Se in P3121 / PBE+D3(BJ) / bulk modulus 28 GPa [experiment: bulk modulus 9.1 GPa (hexagonal, 298 K)]
GaInO3 in Cm, monoclinic, under uniaxial strain of +3% in the [001] direction / DFT-PBEsol / volume 12.0 Å³ per atom [experiment: unstrained GaInO3 (P63/mmc): volume 11.42 Å³/atom (diffraction)]
Bi2RuFeO6 in R3 / AM05 / net moment 0.38 μB per atom
orthorhombic Cu2GeSe3, (001) plane strained biaxially by +0.5% / DFT (LDA) / volume 21.1 Å³ per atom [experiment: unstrained Cu2GeSe3 (Cc): volume 21.48 Å³/atom (293 K, diffraction)]